DFT results

PBEsol predicts that Ba2SrCaO8 in Immm (remark: doubtful) has a harmonic average of the effective mass of holes over crystal directions of 2.497 m0. M11-L predicts that trigonal Hf2CN4 in P-3m1, No. 164 has an average electron effective mass of 0.89 m0. HSE06 gives CuAl4 in R-3m (on the lattice of AgAl4) a density of states N(E) averaged over approximately EF ± 0.2 eV of 0.317 states/eV per atom. HSE06 predicts that tetragonal Ba2LaNbO6 in I4/m, No. 87 has a volume per atom of 16 Å3/atom. Measurements on Ba2LaNbO6 (C2/m) find a volume of 15.61 Å³/atom (300 K, diffraction). PBEsol gives orthorhombic VCr2Co6Al3 in Immm, No. 71 a volume per atom of 11 Å3/atom. LDA (VWN)+SOC gives tetragonal Ta2NbPd in P4/mmm, No. 123 a density of states N(E) averaged over approximately EF ± 0.2 eV of 0.961 states/eV per atom and an avg. Fermi velocity vF of 3.549 10⁵ m/s. PBEsol+SOC predicts that RuCuBi2O6 in R3 (remark: not the ground state; doubtful: the cell's symmetry or starting geometry may have kept it from a lower structure) has a density of states N(E) averaged over approximately EF ± 0.2 eV of 0.595 states/eV per atom and a maximum spin magnetic moment on a single atom of 0.703 μ_B. DD-RSH-CAM predicts that rhombohedral InAlO3 in R3c, No. 161 (lattice parameters set to BiAlO3 values) has a computed band-gap energy of 4.5 eV. HSE06 gives trigonal Ti3WAl2 in P-3m1, No. 164 (remark: without LO-TO splitting) a top zone-centre optical mode of 388 cm⁻¹. PBEsol gives FrFeF6 in R-3m a K0 of 13 GPa. PET-MAD-S 1.6 (machine-learned potential) predicts that orthorhombic Ba2SrCa in Cmm2, No. 35 (remark: without LO-TO splitting) has a top zone-centre optical mode of 119 cm⁻¹. GAM predicts that rhombohedral PdNi2Ge4 in R-3m, No. 166 (+4.5% equibiaxial strain in (0001)) has a volume per atom of 17 Å3/atom.